formula & space group & case & experiment & theory & volume [Å³/atom] \\
\hline
WFe₃Si₂ & P4/mmm & - & - & r²SCAN & 11 \\
CaMg2Pt2 & I4/mmm & - & - & LDA & 20 \\
Li₂ZnBr₄ & P-42m & - & Li2ZnBr4 (Pnma): volume = 24.79 Å³/atom (diffraction) & r²SCAN & 27 \\
ZnSiO₃ & R32 & - & ZnSiO3 (C2/c): volume = 11.05 Å³/atom (diffraction) & GGA-PBEsol & 9 \\
C₄Nb₅Mo₃ & Cm & - & - & BEEF-vdW & 14 \\
Y₄RuZn₃ & P4/mmm & - & - & GGA-PBEsol & 21 \\
InGa₂BP₄ & R3m & - & - & r²SCAN & 19 \\
Ti₃RuNiCu & P4mm & - & - & PET-OMat-S (machine-learned potential) & 14 \\
CaMnSn & P4/nmm & - & volume = 25.13 Å³/atom (diffraction) & HSE & 26 \\
TiGeO₄ & Cmmm & - & - & r²SCAN & 10 \\
MgBe5S2Te4 & P3m1 & -3% uniaxial strain along [0001] & - & TPSSh & 21 \\
NaBa₂AgBr₆ & R3 & - & - & r2SCAN+SOC & 35 \\
TaRu5Si4 & P4/mmm & - & - & LDA & 13 \\
Cd₃ZnS₂Se₂ & P3m1 & - & - & GGA-PBEsol & 25 \\
PtAg₅ & P2/m & - & - & MACE-MPA-0 (machine-learned potential) & 17 \\
Zr₃AgZn₂ & P4/mmm & ε_biax = -1.6% in the (001) plane & - & GGA-PBEsol & 18 \\